Computed values

Formula & Symmetry & System & Method & Remark & Result & observed \\
\hline
4Ha-NbSe$_{2}$ & - & substitutional phosphorus on the selenium site (PSe) (site 1 of 4), 1-in-24 replacement & r²SCAN+D3(BJ) & - & mean density of states in a window of roughly ±0.4 eV centred on E$_{F}$ 0.710 states/eV per atom & - \\
La$_{4}$PdPt$_{3}$P$_{2}$As$_{2}$O$_{4}$ & Fmm2 & - & r2SCAN & - & V/N 18.4 Å3/atom & - \\
ordered Hf$_{0.2}$Zr$_{0.8}$Se$_{2}$ & C2/m & 2D sheet, 1L & HSE06+D3 & - & theoretical minimum direct energy gap 1.274 eV & - \\
TiTa$_{2}$VC$_{3}$ & R3m & neutral tantalum self-interstitial (Ta$_\text{i}$), 28-atom supercell, elemental reference states & PBEsol & - & energy of formation 5.15 eV & - \\
Ga$_{3}$P$_{2}$As & C222 & neutral phosphorus vacancy (VP) (site 2 of 3), 24-atom supercell & r2SCAN & - & average outward relaxation of the first-neighbor shell around the defect -0.151 Å; largest displacement of a host atom 0.264 Å & - \\
NbW3Se6Te2 & Pm & - & HISS & - & mean density of states in a window of roughly ±0.4 eV centred on E$_{F}$ 0.179 states/eV per atom & - \\
Cu$_{8}$O$_{7}$ & I$\bar{4}$m2 & neutral copper vacancy (VCu) (3-fold site), 30-atom simulation cell, Cu-rich chemical potentials & PET-OMat-S (machine-learned potential) & - & energy of formation 1.00 eV & - \\
HfPd$_{9}$Bi$_{2}$ & P4/mmm & neutral bismuth self-interstitial (Bi$_\text{i}$), 24-atom supercell, elemental reference states & HSE06 & doubtful: it includes the strain energy of another functional's geometry & energy of formation 2.77 eV & - \\
Sr$_{2}$Pt$_{4}$NiGe$_{3}$ & P$\bar{4}$m2 & neutral nickel antisite on the platinum site (NiPt) (site 3 of 3), 30-atom supercell & HSE06 & - & mean density of states in a window of roughly ±0.4 eV centred on E$_{F}$ 0.483 states/eV per atom & - \\
ordered Cd$_{0.4}$Zn$_{0.6}$S & Cm & - & HSE06 & - & theoretical maximum gap around the Fermi energy 2.673 eV; theoretical E$_{LUMO}$ − E$_{HOMO}$ 2.673 eV & - \\
TiOCl & Pmmn & sheet, 2 layers & r²SCAN+D3(BJ) & - & E$_{vac}$ − E$_{F}$ 5.15 eV & - \\
zinc-blende GaP & F-43m & Se substituting for Ga, 12.5% Se & PBEsol & doubtful & M$_{tot}$ per cell 0.437 μ_B; maximum site-projected spin moment 0.085 μ_B & - \\
Y$_{2}$PtAl & P4/mmm & - & r2SCAN & - & mean density of states in a window of roughly ±0.2 eV centred on E$_{F}$ 0.376 states/eV per atom; avg. Fermi velocity v$_{F}$ 5.410 10⁵ m/s & - \\
AlB2SbAs2 & Cm & - & PBEsol & - & theoretical VBM–CBM gap 0.00 eV & - \\
(110)-oriented ordered Si$_{0.5}$Sn$_{0.5}$ surface & Pnnm & d$_{slab}$ = 9.8 Å, hydrogen termination & HSEsol & - & theoretical VBM–CBM gap 1.59 eV & - \\
ordered TaSe$_{0.25}$S$_{2.75}$ & Pm & - & r²SCAN+D3(BJ) & - & formation enthalpy -1.01 eV per atom & - \\
Ti2TaC2N & P-3m1 & neutral Ta vacancy, 24-atom cell, from the pure elements & OFR2 & doubtful: it includes the strain energy of another functional's geometry & energy of formation 5.39 eV & - \\
Sr$_{2}$Mg$_{6}$Zn$_{3}$ & P31m & - & HSE06 & - & mean density of states in a window of roughly ±0.4 eV centred on E$_{F}$ 0.529 states/eV per atom & - \\
VFeNiZn$_{3}$ & I4/mmm & - & LDA & doubtful: it includes the strain energy of another functional's geometry & formation enthalpy 0.00 eV per atom & - \\
CaYSe$_{2}$ & P4/mmm & - & r2SCAN & - & lattice parameter a 4.114 Å; unit cell dimension c 5.824 Å & - \\
Au$_{8}$Al & I4/mmm & - & vdW-DF2 & - & formation enthalpy -0.07 eV per atom & - \\
Ga$_{2}$Ge$_{2}$O$_{7}$ & C2/c & - & r2SCAN & - & formation enthalpy -1.93 eV per atom & - \\
TaNbCN & P3m1 & - & TM & - & mean density of states in a window of roughly ±0.4 eV centred on E$_{F}$ 0.378 states/eV per atom & - \\
Rb$_{2}$CuAuIBr$_{5}$ & Fmm2 & - & PBEsol & - & formation enthalpy -0.99 eV per atom & - \\
NbCo5 & Cmmm & (100) surface, 7.1 Å film & SCAN+rVV10 & - & net spin moment 1.17 μB/atom & - \\
(100)-oriented ScAlO$_{3}$ perovskite surface & - & 5.2 Å slab & LDA & doubtful: it includes the strain energy of another functional's geometry & γ$_{surf}$ 1.96 J/m^2 & - \\
WRuGe2 & Fm-3m & - & r²SCAN+D3(BJ)-ATM & - & mean density of states in a window of roughly ±0.2 eV centred on E$_{F}$ 1.115 states/eV per atom; avg. Fermi velocity v$_{F}$ 3.610 10⁵ m/s & - \\
InGaZnO$_{4}$ & R3m & - & r2SCAN & - & theoretical maximum gap around the Fermi energy 1.721 eV; theoretical E$_{LUMO}$ − E$_{HOMO}$ 1.721 eV & InGaZnO4 (R-3m): band gap = 3.27 eV (powder, optical gap) \\
ordered Ga$_{0.8}$Al$_{0.2}$As$_{0.6}$Sb$_{0.4}$ & R3m & - & r2SCAN & - & lattice parameter a 4.153 Å; unit cell dimension c 50.82 Å; ρ 5.082 g/cm³; mean nearest-neighbour distance 2.504 Å; minimum atomic pair distance r$_{min}$ 2.456 Å & - \\
U$_{2}$N$_{3}$ & P$\bar{3}$m1 & - & PBEsol & - & mean density of states in a window of roughly ±0.4 eV centred on E$_{F}$ 1.271 states/eV per atom; spin polarisation of the electronic states near the Fermi level 59.87 %; maximum site-projected spin moment 1.107 μ_B & - \\
NbRh & Pmma & substitutional titanium on the niobium site (TiNb) (site 2 of 2), 1-in-12 replacement & r2SCAN & doubtful: the cells may differ in a second way, such as a distortion that only some of them made, so their differences needn't come from the stated change & mean density of states in a window of roughly ±0.4 eV centred on E$_{F}$ 0.676 states/eV per atom & - \\
(100)-oriented HfAuN surface & I4/mmm & 7.7 Å slab & optB88-vdW & doubtful & mean density of states in a window of roughly ±0.2 eV centred on E$_{F}$ 0.369 states/eV per atom & - \\